Simulation summary

According to DFT-PBE, SnGe<sub>2</sub>STe<sub>2</sub> (Cm, monoclinic) (-1% [010] uniaxial strain) has a lattice constant a of 7.682 Å, a lattice constant b of 4.163 Å, a lattice constant c of 10.36 Å, a density of 5.533 g/cm³, a mean distance to the nearest neighbour of 2.717 Å and a shortest distance from Sn to its first shell of neighbours of 2.744 Å. According to rev-vdW-DF2, ordered GeS<sub>0.25</sub>Se<sub>0.75</sub> (Pm, monoclinic) has a mean electron effective mass of 0.25 electron masses. According to DFT-r2SCAN, ordered AlP<sub>0.5</sub>As<sub>0.25</sub>Sb<sub>0.25</sub> (Cm, monoclinic) (with the lattice vectors of Ga<sub>4</sub>P<sub>2</sub>AsSb) has a bulk modulus of 79 GPa. At the SevenNet-0 (machine-learned potential) level, NbSi7C8 (P3m1) (remark: without LO-TO splitting) shows a highest zone-center phonon frequency of 842 cm⁻¹. According to MS2, lithium vanadium disulfide (C2/m, monoclinic) has a density of states within about 0.4 eV of the Fermi level of 0.378 states/eV per atom and a largest spin moment on one atom of 1.617 μB. According to PET-MAD-S 1.6 (machine-learned potential), Ta<sub>2</sub>AgLaO<sub>7</sub> (I-4m2, tetragonal) (+2% strain along the [110] axis, no transverse cell relaxation) has an energy relative to the unstrained cell of 3.817 meV/atom and a uniaxial stress, positive in tension of 4.146 GPa. According to GFN1-xTB (tight binding), SnSi<sub>5</sub>Ge<sub>6</sub> (Pmm2, orthorhombic) has a bulk modulus of 75 GPa. According to DFT-PBEsol, cristobalite-type boron phosphate has a volume of 10.7 Å³ per atom. In the lab, BPO4 (I-4) shows a volume of 10.38 Å³/atom (diffraction).